DFT-PBE run on ordered SnS₀.₅Se₀.₅ (R3̄m), substitutional Sb on the Se site (SbSe), 1 out of 7 finished: cell parameter a = 4.232 Å, unit cell dimension c = 20.73 Å, ⟨dNN⟩ (dopant site, 6-fold coordination) = 3.036 Å, volumetric strain based on volume per atom = 2.062 %
DFT-PBEsol run on ordered Sn₀.₂₅Ge₀.₅Si₀.₂₅O₂ (Cmm2), substitutional Ga on the Ge site (GaGe) (site 2 of 2), 25% Ga substitution finished: cell parameter a = 6.279 Å, b = 6.348 Å, unit cell dimension c = 5.884 Å, ⟨dNN⟩ (dopant site, 6-fold coordination) = 1.977 Å, volumetric strain based on volume per atom = 1.083 %
DFT-PBEsol run on Ca₂SbCl (P3m1) finished: cell parameter a = 4.572 Å, unit cell dimension c = 7.289 Å, density ρ = 2.987 g/cc, average nearest-neighbor distance ⟨dNN⟩ = 2.866 Å, shortest interatomic distance = 2.714 Å
DFT-PBEsol run on LiFeAs (P4/nmm) finished: cell parameter a = 3.742 Å, unit cell dimension c = 6.099 Å; vs observed: a = 3.775, c = 6.353 Å (tetragonal, powder, diffraction)